Simulation summary

crystal, space group, functional, result, experiment
brucite magnesium hydroxide, -, HSE06+D3, total (electronic + ionic) dielectric constant 7.2, static permittivity 8.9 (brucite)
rock salt zirconium carbide, Fm3̄m, B3LYP, characteristic Debye temperature Θ 715 K, "Debye temperature 649 K (NaCl type, calorimetric)"
Tl₃CuNb₂Se₁₂, P2₁/c, optB88-vdW, formation energy -0.46 eV atom⁻¹, -
bismuth silicon oxide (Bi₁₂SiO₂₀), I23, revPBE+D3, bulk modulus 63 GPa, "bulk modulus 63 GPa (powder, synchrotron X-ray diffraction under pressure)"